Computed values

According to MACE-MPA-0 (machine-learned potential), Mn3CuAu2Sn2 (Amm2) has an isotropic shear modulus μ (Hill approximation) of 25.13 GPa, a Hill-averaged Young's modulus of 68.31 GPa, a highest Γ-point phonon frequency of the simulation cell of 177.1 1/cm, a Voigt-Reuss-Hill Poisson ratio ν_VRH of 0.359, a longitudinal wave velocity of the polycrystalline aggregate of 3.288 km s⁻¹ and a polycrystalline shear wave velocity of 1.543 km s⁻¹. Experimentally, Si2N2O (Cmc21) has a shear modulus of 90.6 GPa (polycrystal, 100% dense, ultrasonic pulse-echo overlap and resonance), a Young's modulus of 216.5 GPa (polycrystal, 100% dense, ultrasonic pulse-echo overlap and resonance) and a Poisson's ratio of 0.2 (polycrystal, 100% dense, ultrasonic pulse-echo overlap and resonance). At the DFT (PBE) level, sinoite (disilicon dinitride oxide) shows an isotropic shear modulus μ (Hill approximation) of 93.96 GPa, a Hill-averaged Young's modulus of 227.5 GPa, a Voigt-Reuss-Hill Poisson ratio ν_VRH of 0.211, a longitudinal wave velocity of the polycrystalline aggregate of 9.688 km s⁻¹, a polycrystalline shear wave velocity of 5.864 km s⁻¹ and a Debye temperature ΘD from the average sound velocity of 838.8 K. According to PET-OMat-S (machine-learned potential), FeCoNiPt (Imm2) has an isotropic shear modulus μ (Hill approximation) of 69.17 GPa, a Hill-averaged Young's modulus of 183.1 GPa, a highest Γ-point phonon frequency of the simulation cell of 249.6 1/cm and a mixing energy relative to FeCoNi2 and FeCoPt2 in the P4mm structure of -27.09 meV per atom. At the PET-OMat-S (machine-learned potential) level, YIrCoSi2 (I-4m2) shows an isotropic shear modulus μ (Hill approximation) of 94.95 GPa, a Hill-averaged Young's modulus of 237.3 GPa, an elastic stiffness c11 of 272.6 GPa, an elastic stiffness c12 of 108.3 GPa, an elastic stiffness c13 of 99.00 GPa and an elastic stiffness c33 of 265.8 GPa. At the Stillinger-Weber (force field) level, Zn4S2SeTe (Cm) shows an isotropic shear modulus μ (Hill approximation) of 34.73 GPa and a Hill-averaged Young's modulus of 91.66 GPa. At the DFT (PBE) level, KNa3Se2 (P-4m2) shows an isotropic shear modulus μ (Hill approximation) of 9.34 GPa, a Hill-averaged Young's modulus of 24.44 GPa and a mixing energy relative to K2Se and Na2Se in the Fm-3m structure of 35.69 meV per atom. According to MACE-MPA-0 (machine-learned potential), NaTiNBr (R3m) has an isotropic shear modulus μ (Hill approximation) of 35.26 GPa, a Hill-averaged Young's modulus of 88.46 GPa, an elastic stiffness c11 of 134.5 GPa, an elastic stiffness c12 of 48.04 GPa, an elastic stiffness c13 of 23.87 GPa and an elastic stiffness c33 of 94.55 GPa. According to DFT (PBEsol), ordered Ge0.25Sn0.75O2 (P2/m) has an isotropic shear modulus μ (Hill approximation) of 94.98 GPa and a Hill-averaged Young's modulus of 246.0 GPa.